First-principles data

Compound & Space group & System & measured & Theory & Remark & Result \\
\hline
In6AlGaP8 & Amm2 & - & - & B1WC & - & computed minimum direct energy gap 1.787 eV \\
Mo3Co2Ni & P-6m2 & - & - & PET-OMat-S (machine-learned potential) & doubtful: the cell is unstable against strain in DFT & elastic stiffness coefficient c44 84.71 GPa; VRH Poisson's ratio 0.426 \\
GeSeTe & - & ultrathin sheet, +0.5% biaxial strain in its plane & - & HSE12s & - & computed band gap 0.0 eV \\
NbTi4Mo5 & P4/mmm & - & - & r²SCAN & - & D_calc 7.973 g/cm³; average distance from each atom to its closest neighbor 2.739 Å; unit cell dimension a 3.177 Å; c 15.77 Å; ⟨d⟩ from the Ti site to its 8 NNs 2.741 Å \\
CaY2Au2AgIn3 & Ima2 & - & - & r²SCAN+rVV10+SOC & doubtful: it includes the strain energy of another functional's geometry & energy relative to the Amm2 ordering -3.942 meV atom⁻¹ \\
tetragonal perovskite SrSnO3 & - & -3.6% uniaxial strain along [110], other dimensions held & - & rigid-ion Morse (force field) & - & E_strained − E_unstrained 15.89 meV atom⁻¹; uniaxial stress (tension positive) -11.14 GPa \\
Np2Rh2Sn & P4/mbm & +1% uniaxial strain along [001] & - & r²SCAN & - & net magnetization 1.4 μB per atom \\
Zn3N2 (zinc nitride) & Fmmm & -1.2% uniaxial strain along [001] & - & GGA-PBEsol & doubtful: it relaxed to a cell whose proportions differ from the given one's by over 8% & mean atomic volume 11 Å^3/atom \\
ramsdellite TiO2 & Pnma & -1.2% uniaxial strain along [001] & unstrained TiO2 (phase not stated): band gap 3.2 eV (bulk) & WC & - & computed band gap 2.5 eV \\
open-framework Si (Si24) & - & +3.38% shear strain between [010] and [100] & unstrained Si (Cmcm): band gap 1.29 eV (powder, optical absorption edge) & r²SCAN & - & computed band gap 0.7 eV \\
Ta-Ru-Co-Ni compound Ta2Ru4CoNi & P4/mmm & -2% uniaxial strain along [001] & - & mBEEF & doubtful & E_strained − E_unstrained 3.111 meV atom⁻¹ \\
orthorhombic WB & - & +1.6% uniaxial strain along [010], other dimensions held & - & PET-OMat-S (machine-learned potential) & - & E_strained − E_unstrained 3.868 meV atom⁻¹; uniaxial stress (tension positive) 7.180 GPa \\
ordered YTa0.75Nb0.25O4 & C2 & - & - & MACE-MPA-0 (machine-learned potential) & - & minimum optical phonon frequency ω_min at the Γ point (imaginary modes negative) 85.46 cm⁻¹ \\
Mo-W-Al compound Mo5W4Al & P4/mmm & on the lattice of Ta5W4Al & - & r²SCAN & - & compression modulus 191 GPa \\
In8NAs4Sb3 & R3m & - & - & PET-OMat-S (machine-learned potential) & - & elastic stiffness coefficient c44 17.36 GPa; VRH Poisson's ratio 0.357; hardness (Vickers, empirical estimate) 2.089 GPa; longitudinal wave speed c_L in a polycrystal 3.380 km/s; aggregate shear-wave velocity V_S 1.594 km/s; elastic-constant Debye temperature T_D 171.0 K \\
Ta-Fe-Ga compound TaFeGa5 & P4/mmm & - & - & revTPSS & - & reflectivity at 589 nm 52.41 %; real refractive index (589 nm) 3.276; extinction coefficient at 589 nm 3.042; real refractive index (193 nm) 1.278; extinction coefficient at 193 nm 3.106 \\
Sc3Hf2ZrRu3Ir3 & Imm2 & -2.25% biaxial strain in the (010) plane & - & rev-vdW-DF2 & - & density of states within about 0.4 eV of the Fermi energy 0.329 states/eV per atom \\
ordered Mg0.5Hg0.5S & P21/m & - & - & r²SCAN+rVV10 & - & m_h* (harmonic average over directions) 0.462 m0 \\
Au-Ni-In compound AuNi4In & P-6m2 & - & - & MS-B86bl & - & density of states within about 0.2 eV of the Fermi energy 0.998 states/eV per atom \\
GeMg4O5 & I4/mmm & at 20 GPa & - & r²SCAN & - & mean atomic volume 9 Å^3/atom \\
Sc6Al2O (scandium aluminum oxide) & Fm-3m & - & - & PET-OMat-S (machine-learned potential) & - & compression modulus 77 GPa \\
ordered CsTa0.25Nb0.75N2 & P-4 & - & - & GGA-PBEsol & - & mean atomic volume 21 Å^3/atom \\
USi2 (uranium silicide) & Cmmm & - & USi2 (phase not stated): density 8.98 g/cm³ & GGA-PBEsol & - & D_calc 10.24 g/cm³; average distance from each atom to its closest neighbor 2.668 Å; unit cell dimension a 3.737 Å; cell length b 11.78 Å; c 4.334 Å; ⟨d⟩ from the Si site to its 12 NNs 2.833 Å \\
Ru-Co-Ni-Al compound RuCo2NiAl2 & P3m1 & at 5 GPa & - & r²SCAN & - & density of states within about 0.2 eV of the Fermi energy 0.570 states/eV per atom; spin polarization ratio near the Fermi energy -35.77 %; max. atomic spin moment m_s 1.188 μB \\